{"compound": "LaScO3 (lanthanum scandium oxide)", "space_group": "No. 167", "method": "HSE", "volume [A^3/atom]": 13, "lab value": "LaScO3 (Pnma): volume 13.31 Å³/atom (diffraction)"}
{"compound": "NbVW2", "space_group": "Immm", "method": "r²SCAN", "volume [A^3/atom]": 16}
{"compound": "HP-clinoenstatite MgSiO3", "method": "r²SCAN", "volume [A^3/atom]": 10, "lab value": "MgSiO3 (Pbca): volume 10.42 Å³/atom (diffraction)"}
{"compound": "AgMgGaTe3 (silver magnesium gallium telluride)", "space_group": "No. 20", "method": "r²SCAN", "volume [A^3/atom]": 32}
{"compound": "MgGa2SnN4 (magnesium gallium tin nitride)", "space_group": "No. 121", "method": "HSE", "volume [A^3/atom]": 13}
{"compound": "Co-Pd-Pb compound Co7Pd24Pb", "space_group": "No. 221", "method": "r²SCAN", "volume [A^3/atom]": 15}
{"compound": "Zr-Ni-Sn compound ZrNi4Sn", "space_group": "No. 216", "system": "spin polarisation off", "method": "r²SCAN", "volume [A^3/atom]": 13}
{"compound": "PbCd7Si8As4P12", "space_group": "No. 1", "method": "r²SCANh", "volume [A^3/atom]": 22}
{"compound": "ZrOsSi (zirconium osmium silicide)", "space_group": "No. 62", "method": "r²SCAN", "volume [A^3/atom]": 16}
{"compound": "γ-Ti3O5", "method": "r²SCAN+rVV10", "volume [A^3/atom]": 11, "lab value": "volume 10.68 Å³/atom (300 K, diffraction)"}
{"compound": "Lu7Nb8CrC16 (lutetium niobium chromium carbide)", "space_group": "No. 2", "system": "spin polarisation off", "method": "r²SCAN", "volume [A^3/atom]": 12}
{"compound": "CrCa16Si7O32", "space_group": "No. 1", "method": "r²SCAN", "volume [A^3/atom]": 12}
{"compound": "Hf4GaN2 (hafnium gallium nitride)", "space_group": "No. 194", "method": "r²SCAN", "volume [A^3/atom]": 15}
{"compound": "CuRuGe24Si32P6", "space_group": "No. 1", "method": "r²SCANh", "volume [A^3/atom]": 21}
{"compound": "BaMg2Ga2N4", "space_group": "P4/m", "method": "r²SCAN+rVV10", "volume [A^3/atom]": 13}
{"compound": "W5Ge3 (tungsten germanide)", "space_group": "No. 140", "method": "r²SCAN", "volume [A^3/atom]": 15}